DFT results

Crystal; Space group; Functional; Remark; Highest zone-center phonon [cm⁻¹]; lab value
Tl3SbS3; No. 160; r2SCAN+rVV10; without LO-TO splitting; 322; highest zone-centre phonon = 326 cm⁻¹ (powder, 77 K, infrared absorption)
Ba3Ga2HfO8; No. 164; r²SCAN; "has imaginary modes; without LO-TO splitting"; 813; -
Cu2MoO4; No. 70; r²SCAN; without LO-TO splitting; 925; -
TbMgNi; No. 63; r²SCAN; without LO-TO splitting; 233; -
HfFeRuGe; No. 216; r²SCAN; without LO-TO splitting; 254; -
SrCaZnSbAs; Cmc21; r2SCAN+rVV10; without LO-TO splitting; 255; -
Rb2BaPt2(CN)8; No. 123; r²SCAN; without LO-TO splitting; 2230; -
EuGa2Si2O8; No. 147; r²SCAN; without LO-TO splitting; 1150; -
Sr4BiSbO; No. 63; r2SCAN+rVV10; without LO-TO splitting; 384; -
tavorite Fe(SO4)F; No. 15; r2SCAN+U; without LO-TO splitting; 1188; -
BaMgCr2O8; No. 164; r²SCAN; without LO-TO splitting; 996; -
CaTi2O5; No. 63; r²SCAN; without LO-TO splitting; 972; -
KClO3 phase II; -; r²SCAN; without LO-TO splitting; 945; KClO3 (P21/m): highest zone-centre phonon = 982 cm⁻¹ (Raman)
C15 PrNi2; -; r²SCAN; without LO-TO splitting; 209; -
Ba2GeTe4; Ama2; r2SCAN+rVV10; without LO-TO splitting; 225; -
KTlO; C2/m; r2SCAN+rVV10; without LO-TO splitting; 376; -
Ba3CoMn2O9; No. 12; r2SCAN+U; without LO-TO splitting; 705; -
Sr3Ru2O7; I4/mmm; r²SCAN; "has imaginary modes; without LO-TO splitting"; 616; -
Na2Zn2Si2O7; No. 40; r²SCAN; without LO-TO splitting; 1022; -
CaV2O4; Fddd; r2SCAN+U; without LO-TO splitting; 668; -
CaAu2F8; No. 97; r²SCAN; without LO-TO splitting; 583; -
HfZrGa; No. 69; r²SCAN; without LO-TO splitting; 230; -
CoMnSe2; No. 115; r2SCAN+U+rVV10; without LO-TO splitting; 240; -
orthorhombic perovskite NdTiO3; -; r2SCAN+U; without LO-TO splitting; 649; -